Simulation summary

| crystal | symmetry | case | measured | method | remark | result |
|---|---|---|---|---|---|---|
| rhombohedral lead zirconium nitride (PbZrN₂) | #166 | - | - | PET-OMAD-S (machine-learned potential) | - | arithmetic mean of the Voigt and Reuss shear moduli 81.89 GPa; polycrystalline Young's modulus (Hill) 208.1 GPa; stiffness matrix element C11 296.6 GPa; stiffness matrix element C12 89.57 GPa; stiffness matrix element C13 83.83 GPa; stiffness matrix element C33 257.9 GPa |
| W2Pt4Ni3 | C2/m | - | - | rMS-RPBEl | - | electronic DOS in a window of about ±0.2 eV centered on the Fermi energy 0.463 states/eV per atom |
| rhombohedral ordered Hg₀.₄Zn₀.₆Se₀.₈Te₀.₂ | #160 | at 4 GPa | - | PBEsol | - | average volume per atom 24.5 Å³/atom |
| monoclinic titanium selenide (Ti₃Se₄) | #12 | +1.2% shear strain between [010] and [001] | - | r2SCAN | - | electronic DOS in a window of about ±0.2 eV centered on the Fermi energy 0.594 states/eV per atom; spin polarization P close to the Fermi level -13.68 % |
| L10 VIr | - | - | - | r2SCAN | - | electronic DOS in a window of about ±0.2 eV centered on the Fermi energy 1.035 states/eV per atom; mean magnitude of the group velocity on the Fermi surface 4.559 10⁵ m/s; arithmetic mean of the Voigt and Reuss shear moduli 130.1 GPa; polycrystalline Young's modulus (Hill) 340.6 GPa; stiffness matrix element C11 527.1 GPa; stiffness matrix element C12 136.9 GPa |
| tetragonal Mo-Zn compound MoZn | #139 | - | - | PBEsol | - | average volume per atom 14.6 Å³/atom |
| CsRb3Pd2H8 | P-4 | at 2 GPa | - | LDA | doubtful | hole effective mass (harmonic mean over directions) 8.575 m_e |
| LiLuNiPb | F-43m | - | - | HISS | - | theoretical band-gap energy 0.37 eV |
| tetragonal Ti-Rh-Pt-Zn compound TiRhPtZn | #119 | - | - | AM05 | - | electronic DOS in a window of about ±0.4 eV centered on the Fermi energy 0.590 states/eV per atom |
| anatase-type ZrO2 | I41/amd | - | ZrO2 (P21/c): volume 11.74 Å³/atom (diffraction) | rigid-ion Morse (force field) | - | average volume per atom 14.2 Å³/atom |
| cubic chromium cobalt sulfide (CrCo₃S₄) | #215 | +2% biaxial strain in the (001) plane | - | r2SCAN | - | D_calc 4.390 g cm⁻³; average nearest-neighbor distance 2.169 angstrom; minimum distance from Co to its nearest neighbors 2.198 angstrom; maximum first-shell Co–neighbour separation r_max 2.200 angstrom; lattice strain perpendicular to the (001) planes -1.092 % |
| hexagonal niobium sulfide (NbS₂) | #194 | -3% uniaxial strain along [11-20] | - | vdW-DF-cx | - | electronic DOS in a window of about ±0.4 eV centered on the Fermi energy 0.573 states/eV per atom |
| monoclinic Co-Ni-Pt-Cu compound Co₄NiPt₄Cu | #8 | - | - | MVS | - | magnetic moment per atom 1.00 μ_B/atom |
| rhombohedral Pd-Cu-Sn compound PdCu₂Sn₄ | #166 | - | - | r2SCAN | - | cell length a 4.280 angstrom; c-axis length 27.05 angstrom; D_calc 8.225 g cm⁻³; average nearest-neighbor distance 2.676 angstrom |
| triclinic C₁₇H₁₀N₅O₈Se₄ | #2 | on the lattice of C17H10N5O8S4 | - | HSE12s | - | theoretical band-gap energy 1.02 eV |
| orthorhombic yttrium indium gallium antimonide (YIn₂Ga₂Sb₅) | #71 | - | - | MACE-MPA-0 (machine-learned potential) | - | lowest optical-branch frequency at the BZ center (negative for an imaginary mode) -49.41 1/cm |
| tetragonal Nb-Ag compound NbAg | #123 | - | - | r2SCAN-L | - | ΔH_f 0.31 eV/atom |
| orthorhombic Ti₄GeN₂ | #63 | +1.5% uniaxial strain along [100] | - | r2SCAN | - | maximum first-shell Ti–neighbour separation r_max 2.213 angstrom; mean strain normal to the load axis -0.454 % |
| rhombohedral lead tin cadmium selenide (PbSnCd₂Se₄) | #160 | - | - | r2SCAN | doubtful: the gap is so narrow that the bands may be inverted | electron effective mass m* 0.18 m_e |
| orthorhombic Sc-Ta-Co compound Sc₂TaCo₂ | #65 | - | - | r2SCAN | - | electronic DOS in a window of about ±0.2 eV centered on the Fermi energy 1.045 states/eV per atom |
| monoclinic C₇H₈Te | #4 | - | - | r2SCAN+rVV10 | - | hole effective mass (harmonic mean over directions) 2.342 m_e |
| cubic Al-Mo compound AlMo₃ | #225 | - | - | vdW-DF3-opt2 | - | average volume per atom 15.3 Å³/atom |
| B2 VRu | #221 | +1.2% uniaxial strain along [111] | unstrained VRu (Pm-3m): a = 2.99 Å (diffraction) | r2SCAN | - | cell length a 2.991 angstrom; D_calc 9.439 g cm⁻³; average nearest-neighbor distance 2.581 angstrom; minimum distance from Ru to its nearest neighbors 2.581 angstrom; maximum first-shell Ru–neighbour separation r_max 2.617 angstrom; mean strain normal to the load axis -0.388 % |
| hexagonal yttrium lead carbide (Y₂PbC) | #194 | - | - | SevenNet-l3i5 (machine-learned potential) | without LO-TO splitting | highest-frequency Γ mode without LO–TO splitting 398 1/cm |
| orthorhombic yttrium gallium sulfide (YGaS₃) | #62 | - | - | MACE-MPA-0+D3(BJ) (machine-learned potential) | - | B_0 86 GPa |
| hexagonal ordered BCl₁.₅I₁.₅ | #174 | at 1 GPa | - | r2SCAN+D3(BJ) | - | theoretical lowest direct band-gap energy E_dir 2.997 eV |
| CO2 | Pbcn | at 2 GPa | - | HSE06+D3 | doubtful | hole effective mass (harmonic mean over directions) 2.569 m_e |
| triclinic ordered CuIn₀.₅Al₀.₅STe₀.₅Se₀.₅ | #1 | - | - | PBEsol | - | ΔH_f -0.50 eV/atom |
| tetragonal Ag-Co-Cu-Al compound AgCo₃CuAl₃ | #99 | - | - | MACE-MPA-0 (machine-learned potential) | - | arithmetic mean of the Voigt and Reuss shear moduli 31.09 GPa; polycrystalline Young's modulus (Hill) 86.92 GPa; stiffness matrix element C11 150.7 GPa; stiffness matrix element C12 149.0 GPa; stiffness matrix element C13 127.2 GPa; stiffness matrix element C33 168.9 GPa |
| Hf5Mn4Fe | P4/mmm | - | - | HISS | doubtful: it relaxed to a cell whose proportions differ from the given one's by over 8% | electronic DOS in a window of about ±0.2 eV centered on the Fermi energy 0.351 states/eV per atom; spin polarization P close to the Fermi level -1.16 %; largest on-site spin moment 4.498 μ_B |
| trigonal SnGeTe₃ | #162 | - | - | rev-vdW-DF2 | - | electronic DOS in a window of about ±0.2 eV centered on the Fermi energy 0.399 states/eV per atom |
| tetragonal molybdenum silicide (Mo₃Si₂) | #127 | - | - | PBEsol | - | B_0 243 GPa |